First-principles data

Task: estimate the r2SCAN result for Pt3HgCd2 intermetallic (Cmcm, no. 63).
Answer: volume 17 Å³/atom

Task: estimate the r2SCAN result for Ba3Ca4Gd3Lu3NiTe12 (R3, no. 146).
Answer: volume 34 Å³/atom

Task: estimate the r2SCAN+U+rVV10 result for Cu2CoSbO5 (C2/c, no. 15).
Answer: volume 12 Å³/atom

Task: estimate the r2SCAN result for tantalum niobium manganese hydride (Ta4Nb2Mn7H3) (R32, no. 155).
Answer: volume 13 Å³/atom

Task: estimate the r2SCAN+rVV10 result for B3 BeTe.
Answer: volume 22 Å³/atom

Task: estimate the r2SCAN+rVV10 result for ScInSe3 (P-3m1).
Answer: volume 27 Å³/atom

Q: What does r2SCAN give for Ca3LaAlAs4 (Pbam)?
A: The volume is 26 Å³/atom.

In experiments on Rb2GeF6 (P63mc), the volume is 16.35 Å³/atom (diffraction).
Q: What does r2SCAN give for Rb2GeF6 (Fdd2, no. 43)?
A: The volume is 19 Å³/atom.

Task: estimate the r2SCAN result for manganese hafnium titanium nitride (MnHfTi4N5) (P4/nmm, no. 129).
Answer: volume 10 Å³/atom

Task: estimate the r2SCAN result for nickel copper silicide (NiCuSi2) (Pmc2_1, no. 26) (NM calculation).
Answer: volume 13 Å³/atom

Task: estimate the r2SCAN result for Ti2GeO6 (Ibam).
Answer: volume 17 Å³/atom

Task: estimate the r2SCAN result for iridium oxide (Ir2O3) (R-3c, no. 167).
Answer: volume 11 Å³/atom

Task: estimate the r2SCAN result for HfMoRu intermetallic (P2_1/m, no. 11).
Answer: volume 16 Å³/atom

Q: What does r2SCAN give for strontium tungsten phosphide (Sr3WP4) (P2_1/c, no. 14)?
A: The volume is 28 Å³/atom.

Q: What does r2SCAN+rVV10 give for lanthanum cobalt sulfide (La2Co2S5) (C2/m, no. 12)?
A: The volume is 24 Å³/atom.

Task: estimate the r2SCAN result for Y2NiRh4B4 (Fmmm).
Answer: volume 13 Å³/atom

Task: estimate the r2SCAN+rVV10 result for Rh2SbTe6 (P-31c) (no spin).
Answer: volume 26 Å³/atom

Task: estimate the r2SCAN+rVV10 result for magnesium nickel phosphide (Mg2NiP2) (P2_1/m, no. 11).
Answer: volume 17 Å³/atom

Measurements on InSb (F-43m) find a volume of 33.98 Å³/atom (diffraction).
Q: What does r2SCAN+rVV10 give for indium antimonide (InSb) (P4_2/mnm, no. 136)?
A: The volume is 37 Å³/atom.

Task: estimate the r2SCAN result for YGe3N3 (P1, no. 1).
Answer: volume 16 Å³/atom

Task: estimate the r2SCAN result for zirconium carbide (Zr7C2) (P6_3/mmc, no. 194).
Answer: volume 20 Å³/atom

Q: What does r2SCAN+rVV10 give for MoGeBi (P-4m2, no. 115)?
A: The volume is 21 Å³/atom.

Q: What does r2SCAN give for yttrium gold oxide (YAu3O6) (C2/c, no. 15)?
A: The volume is 14 Å³/atom.

Experiment gives MgAl2O4 (Fd-3m) a volume of 9.42 Å³/atom (diffraction).
Task: estimate the r2SCAN result for magnesium aluminum oxide (MgAl2O4) (Pc, no. 7).
Answer: volume 12 Å³/atom